Simulation summary

Cs2CO3 (P21/c) | B3LYP (remark: it relaxed far from the starting structure) | calculated minimum direct energy gap: 4.84 eV
B4 ZnO | DFT (r2SCAN) (remark: of the electrons alone, at long wavelengths) | optical index n: 2.09 | birefringence: 0.0145; vs lab value: refractive index 2.02, size of the birefringence 0.016 (hexagonal, at 589 nm)
B1 NaI | PBE0 | length of lattice vector a: 6.488 angstrom; vs lab value: a = 6.46 Å (rock-salt (B1), 298 K)
kagome Fe3Sn2 (R-3m) | BLYP | length of lattice vector a: 5.444 angstrom | c lattice constant: 20.309 angstrom; vs lab value: a = 5.34, c = 19.8 Å
SrTa2O6 (Pnma), on the r2SCAN structure | PBEsol with its own U and V | calculated bandgap: 4.10 eV; vs lab value: band gap 4.4 eV (orthorhombic)
Ba3InS4Cl (I4/mcm), on the r2SCAN+rVV10 structure | HISS | calculated minimum direct energy gap: 4.46 eV
MnB4 (P21/c) | r²SCAN+D3 | local spin moment on Mn: 0.72 μ_B
Pb3Bi(PO4)3 (Cc) | rev-vdW-DF2 | length of lattice vector a: 10.440 angstrom | unit-cell parameter b: 14.731 angstrom | c lattice constant: 9.033 angstrom | β: 125.21 deg
marokite (CaMn2O4) | r²SCANh | calculated bandgap: 3.13 eV
Be3Al2Si6O18 beryl | DFT-PBE | c33: 264 GPa | c44: 60.1 GPa | c66: 82.1 GPa; vs lab value: C33 283.4 GPa (hexagonal, single crystal, 298 K), C44 65.3 GPa (beryl, single crystal, 298 K), C66 91 GPa (beryl, single crystal, adiabatic)
Ag3VO4 (C2/c) | B3LYP | calculated bandgap: 2.89 eV
CrC6O6 (Pnma) | PBE+U | length of lattice vector a: 12.733 angstrom | unit-cell parameter b: 11.861 angstrom | c lattice constant: 6.820 angstrom; vs lab value: a = 11.474, b = 10.894, c = 6.189 Å (11 K, diffraction, on the paper's own axes)
K2ZnSn2Se6 (P4/ncc) | r²SCAN+D4 | volume: 30.0 Å³ per atom; vs lab value: volume 29.55 Å³/atom (293 K, diffraction)
MnWO4 (P2/c) | r²SCAN0 | formation energy per atom: -2.33 eV atom⁻¹; vs lab value: formation enthalpy -315.52 kcal/mol (298 K, derived using literature thermochemical data, hydrogen reduction equilibrium)
Na2SO3 (P-3) | DFT-PBEsol | volume: 13.2 Å³ per atom; vs lab value: volume 13.10 Å³/atom (diffraction)
tetragonal CsAuBr3 perovskite (I4/mmm) | vdW-DF2 | volume: 38.1 Å³ per atom
B2 ZrRu (Pm-3m) | DFT (r2SCAN) | length of lattice vector a: 3.260 angstrom; vs lab value: a = 3.253 Å (diffraction)
CsGdCdSe3 (Cmcm) | B3LYP | local spin moment on Gd: 7.00 μ_B
PbFeO(BO3) (Pnma) | r²SCANh | local spin moment on Fe: 3.94 μ_B
1T-VSe2 (P-3m1) | vdW-DF2, Reuss's bound, as under hydrostatic pressure | bulk modulus: 26 GPa; vs lab value: bulk modulus 46.5 GPa (1T trigonal, 300 K, high-pressure powder x-ray diffraction)
PbFCl-type BaClF | r²SCAN0 | Debye characteristic temperature: 253 K
KB6 (Pm-3m) | HSEsol | volume: 10.5 Å³ per atom
farringtonite (Mg3(PO4)2) | DFT-PBEsol | formation energy per atom: -2.69 eV atom⁻¹; vs lab value: formation enthalpy -3743.3 kJ/mol (298 K)
PbO (P4/nmm) | hybrid DFT (HSE06) (remark: of the electrons alone, at long wavelengths) | optical index n: 2.21 | birefringence: 0.0712; vs lab value: refractive index 2.665 (litharge), size of the birefringence 0.13 (litharge, at 671 nm, ordinary minus extraordinary index, Li light)
1T-CrTe2 | BEEF-vdW | formation energy per atom: -0.21 eV atom⁻¹
HfAu (P4/nmm) | DFT (LDA) | length of lattice vector a: 3.436 angstrom | c lattice constant: 6.211 angstrom; vs lab value: a = 3.46 Å (TiCu type (B11))
ZrSiS (P4/nmm) | vdW-DF-cx | orientation-averaged shear modulus G: 97.0 GPa | aggregate Young's modulus: 236 GPa | isotropic transverse contraction ratio: 0.218 | c11: 268 GPa | c12: 80.8 GPa | c13: 80.9 GPa
beta-SrCN2, on the r2SCAN structure | LC-ωPBE | calculated bandgap: 9.64 eV
double perovskite Sr2YbNbO6 | PBE+D3 | magnetic moment: 0.10 μB/atom
sulvanite Cu3NbS4 (P-43m) | optB88-vdW | volume: 20.8 Å³ per atom; vs lab value: volume 20.80 Å³/atom (294 K, diffraction)
IrO2 (P42/mnm) | PBE0 | length of lattice vector a: 4.470 angstrom | c lattice constant: 3.138 angstrom; vs lab value: a = 4.498, c = 3.154 Å (powder, X-ray diffraction peak positions)
Ba6SbB3S12 (P21/c) | LAK | formation energy per atom: -1.65 eV atom⁻¹